Computed values

Formula & Symmetry & Case & Functional & Remark & Result & experiment \\
\hline
SNF$_3$ & Pnma, orthorhombic & at 6 GPa & DD-PBE0 & - & calculated direct band gap 8.974 eV & - \\
Nb$_3$Te & Pm$\bar{3}$n, cubic & - & PBEsol & - & DOS within ~0.2 eV of E$_F$ 0.520 states/eV per atom & - \\
CsTlHg$_2$Sb$_2$ & P$\bar{3}$m1, trigonal & - & PBEsol & - & bulk modulus 26 GPa & - \\
Sr$_3$CaCd$_4$O$_8$ & Pm, monoclinic & - & r2SCAN & - & ρ 6.137 g/cc; average nearest-neighbor distance ⟨d$_{NN}$⟩ 2.314 Å; unit cell dimension a 5.959 Å; length of lattice vector b 3.422 Å; c-axis lattice parameter 11.68 Å; conventional unit cell angle β 90.28 ° & - \\
ZrIrAs & P$\bar{4}$3m, cubic & - & r2SCAN+SOC & - & E$_f$ -0.6 eV atom⁻¹ & - \\
HfTaGe & P4/nmm, tetragonal & at 2.5 GPa & M11-L & - & calculated band-gap energy 0.0 eV & - \\
Pt$_7$Al & Fm$\bar{3}$m, cubic & - & MACE-MPA-0 (machine-learned potential) & - & V/N 15 Å³/atom & - \\
Sc2CoAs & Amm2 & -1.2% biaxial strain in the (010) plane & PBEsol+DMFT & - & largest persistent d-electron local moment in the paramagnet 0.277 μB; largest instantaneous d-shell moment m$_{inst}$ 1.438 μB; quasiparticle mass enhancement 1.312 & - \\
Y$_2$SiWO$_8$ & I$\bar{4}$, tetragonal & - & MACE-MPA-0 (machine-learned potential) & - & lowest Γ-point phonon frequency excluding acoustic modes (imaginary reported as negative) -31.92 1/cm & - \\
NdPt2SiGe & I4mm & - & optB88-vdW+U+SOC & - & net magnetic moment μ 0.6 μ_B/atom & - \\
VMo$_5$ & Cmmm, orthorhombic & - & LDA & - & DOS within ~0.2 eV of E$_F$ 0.559 states/eV per atom & - \\
ZrTiV$_2$Pd$_{12}$ & I4/mmm, tetragonal & - & r2SCAN-L & doubtful: the average over energy may be far from the value at the Fermi level itself, and can even change the other way & spin polarisation of the electronic states near the Fermi level 64.06 % & - \\
Mg5Hf3 & I4/mmm & - & MACE-MPA-0 (machine-learned potential) & - & c$_{44}$ 62.06 GPa; Poisson's ratio from the Hill-averaged bulk and shear moduli 0.292 & - \\
CdSnSi$_2$O$_7$ & C2, monoclinic & - & r2SCAN & - & hole effective mass (harmonic mean over directions) 1.766 m0; median energy of optical transitions 11.66 eV & - \\
Gd$_2$Zr$_2$O$_7$ & C2/m, monoclinic & - & M08-SO & - & net magnetic moment μ 1.3 μ_B/atom & - \\
Li2Ni2TeO6 & C2/m & - & HSE06 & not the ground state & calculated band-gap energy 3.7 eV & - \\
ZrV$_2$WN$_2$ & P2$_1$/m, monoclinic & - & PET-MAD-S 1.6 (machine-learned potential) & - & energy relative to the P4mm ordering -98.09 meV/atom & - \\
CaSb & P6$_3$/mmc, hexagonal & +4.5% biaxial strain in the (0001) plane & LAK & doubtful: the k-mesh, or the interpolation on it, may be too coarse & V/N 36 Å³/atom & - \\
VRh & Cmmm, orthorhombic & -1% biaxial strain in the (001) plane & r2SCAN & - & V/N 13 Å³/atom & unstrained VRh (P4/mmm): volume 13.58 Å³/atom (diffraction) \\
Ge4SSeTe2 & P4/mmm & - & SevenNet-l3i5 (machine-learned potential) & without LO-TO splitting & highest Γ-point phonon frequency 182 1/cm & - \\
MnOF & P41212 & - & r2SCAN & not the ground state & ρ 4.665 g/cc; average nearest-neighbor distance ⟨d$_{NN}$⟩ 1.914 Å; unit cell dimension a 4.559 Å; c-axis lattice parameter 6.160 Å; mean distance d$_{avg}$ of the 6 nearest atoms from the Mn site 1.994 Å & - \\
Ni3Co2 & C2/c & - & HSEsol & - & calculated band-gap energy 0.0 eV & - \\
Mn7Ni & Pmmm & +1.5% biaxial strain in the (001) plane & r2SCAN & doubtful & net magnetic moment μ 0.4 μ_B/atom & - \\
ZrMnIrGe & F$\bar{4}$3m, cubic & - & HSE06 & - & E$_f$ -0.3 eV atom⁻¹ & - \\
NbHfSTe3 & P3m1 & - & optB88-vdW & doubtful: it includes the strain energy of another functional's geometry & E$_f$ -0.8 eV atom⁻¹ & - \\
C$_8$O$_4$Se$_2$ & Pnnm, orthorhombic & - & r2SCAN+D3(BJ) & - & electron effective mass 2.22 m0 & - \\
WNb3S7Te & Pm & - & r2SCAN+rVV10 & - & ρ 5.547 g/cc; average nearest-neighbor distance ⟨d$_{NN}$⟩ 2.469 Å; unit cell dimension a 5.787 Å; length of lattice vector b 3.346 Å; c-axis lattice parameter 12.59 Å; conventional unit cell angle β 90.33 ° & - \\
Ti$_4$Mn$_3$Fe & P4/mmm, tetragonal & +2% biaxial strain in the (100) plane & PET-OMat-S (machine-learned potential) & - & E(ε) − E(0) 9.731 meV/atom; average in-plane normal stress (+ tensile, − compressive) 5.691 GPa & - \\
La$_3$GeS$_2$ & C2/m, monoclinic & C2/m order & HSE06 & doubtful: it includes the strain energy of another functional's geometry & E$_f$ -1.9 eV atom⁻¹ & - \\
Ge$_2$MnReO$_6$ & Fm$\bar{3}$m, cubic & - & r2SCAN & doubtful & net magnetic moment μ 0.2 μ_B/atom & - \\
Fe$_5$Pt$_4$Co & P4/mmm, tetragonal & - & EAM (force field) & - & Voigt–Reuss–Hill shear modulus 49.38 GPa; Young's modulus E in the Hill approximation 136.5 GPa; c$_{11}$ 298.6 GPa; c$_{12}$ 143.4 GPa; c$_{13}$ 185.8 GPa; c$_{33}$ 184.9 GPa & - \\
RhCuAl$_6$ & P$\bar{6}$m2, hexagonal & - & PET-OMat-S (machine-learned potential) & - & E$_f$ -0.3 eV atom⁻¹ & - \\